r²SCAN predicts that InI (indium iodide) (space group Cmcm, #63) (at 3 GPa) has a volume of 33.2 Å³ per atom. When InI (Cmcm) at ambient pressure is measured, the volume is 37.35 Å³/atom (diffraction).
MEAM (force field) gives L10 NiFe (space group P4/mmm, #123) (+2.4% biaxial strain in the (001) plane) an energy relative to the unstrained cell of 12.72 meV/atom and a mean in-plane stress, positive in tension of 6.739 GPa.